First-principles data

At the SevenNet-0 (machine-learned potential) level, RbSeO2F in P21/m shows a volume of 22.4 Å³/atom.
According to r²SCAN, tetragonal Sc₂Bi₂TeSe in #99 ((100) in-plane biaxial strain of +2%) has a volume of 26.7 Å³/atom.
At the SevenNet-0 (machine-learned potential) level, Li2ZnSiTe4 in P1 shows a volume of 28.9 Å³/atom.
At the rev-vdW-DF2 level, monoclinic SeBr₃ in #8 shows a volume of 30.9 Å³/atom.
At the AM05 level, tetragonal La₂HfO₂ in #139 shows a volume of 23.9 Å³/atom.
At the r²SCAN level, tetragonal Sr₂CoPd₃Ga₄ in #115 (remark: doubtful: it relaxed to a cell whose proportions differ from the given one's by over 8%) shows a volume of 19.7 Å³/atom.
According to r2SCAN+D3(BJ), C12H14N4O2 in P21/c (at 4.5 GPa) has a volume of 7.3 Å³/atom. In experiments on C12H14N4O2 (P21/c) at ambient pressure, the volume is 9.33 Å³/atom (288 K, diffraction).
At the PBEsol level, LiCuBi2Se4 in P2/m shows a volume of 22.3 Å³/atom.